First-principles data

CdZnTe2 (P3m1), -0.5% biaxial strain in the (0001) plane by bond-order (force field) => average volume per atom 30.5 Å^3/atom
zincblende GeC (F-43m, #216) by DFT-r2SCAN => average volume per atom 11.9 Å^3/atom
BSb (P63/mmc) by rev-vdW-DF2 => average volume per atom 23.2 Å^3/atom
LiGaGe (P63mc), -2% biaxial strain in the (0001) plane by rSCAN => average volume per atom 16.6 Å^3/atom; vs experiment: unstrained LiGaGe (P63mc): volume 17.07 Å³/atom (diffraction)
trigonal GaB2N2P (P3m1, #156) by DFT-PBEsol => average volume per atom 9.8 Å^3/atom
monoclinic Bi3Sb (Pm, #6) by MACE-MPA-0 (machine-learned potential) => average volume per atom 36.0 Å^3/atom
trigonal V2ScK2CsO8 (P-3m1, #164) by DFT-PBE => average volume per atom 16.7 Å^3/atom
trigonal Co9PtFeMn (P3m1, #156), +2% isotropic strain within the (0001) plane by DFT-PBE => average volume per atom 11.9 Å^3/atom
Mn3S2Se (I-4m2), -1.2% biaxial strain in the (001) plane by PET-OMat-S (machine-learned potential) (remark: not the ground state) => average volume per atom 23.5 Å^3/atom
monoclinic MnC2O6 (P2_1/c, #14), FM by PBE+D3(BJ) => average volume per atom 14.0 Å^3/atom; vs experiment: MnC2O6 (C2/c): volume 14.68 Å³/atom (diffraction)
hexagonal B3N2P (P6_3/mmc, #194) by rVV10 => average volume per atom 11.6 Å^3/atom
LaBi2O4Cl (P4/mmm) by DFT-PBEsol => average volume per atom 17.4 Å^3/atom
cubic Pt (Fm-3m, #225) by DFT-r2SCAN => average volume per atom 15.4 Å^3/atom; vs experiment: volume 15.08 Å³/atom (diffraction)
monoclinic WSnO5 (Pm, #6), at 5 GPa by DFT-PBEsol => average volume per atom 12.9 Å^3/atom
Cu2InGaS4 (I-4), -1.5% biaxial strain in the (001) plane by DFT-PBE => average volume per atom 20.2 Å^3/atom
beta-TaNO by MACE-MPA-0 (machine-learned potential) => average volume per atom 10.9 Å^3/atom; vs experiment: volume 10.76 Å³/atom (diffraction)
monoclinic Ti3GeO8 (P2/m, #10) by DFT-PBE => average volume per atom 10.4 Å^3/atom
rhombohedral ordered Sn0.25Si0.25Ge0.5 (R3m, #160) by DFT-PBEsol => average volume per atom 24.8 Å^3/atom
rhombohedral SnAgPd3 (R3m, #160) by DFT-PBEsol => average volume per atom 16.7 Å^3/atom
rhombohedral NiMnTe2 (R-3m, #166) by DFT-PBEsol => average volume per atom 19.7 Å^3/atom
h-BN, ε_[11-20] = -2%, uniaxial by GFN1-xTB (tight binding) => average volume per atom 9.1 Å^3/atom; vs experiment: unstrained BN (P63/mmc): volume 9.04 Å³/atom (diffraction)
rock-salt GaN (Fm-3m) by DFT-PBE => average volume per atom 9.8 Å^3/atom; vs experiment: GaN (P63mc): volume 11.52 Å³/atom (diffraction)
rhombohedral NiRu (R-3m, #166) by DFT-PBE => average volume per atom 12.5 Å^3/atom
goethite (HFeO2) (Pnma), -0.75% biaxial strain in the (001) plane by DFT-PBE (remark: not the ground state) => average volume per atom 8.6 Å^3/atom; vs experiment: unstrained HFeO2 (Pnma): volume 8.55 Å³/atom (298 K, diffraction)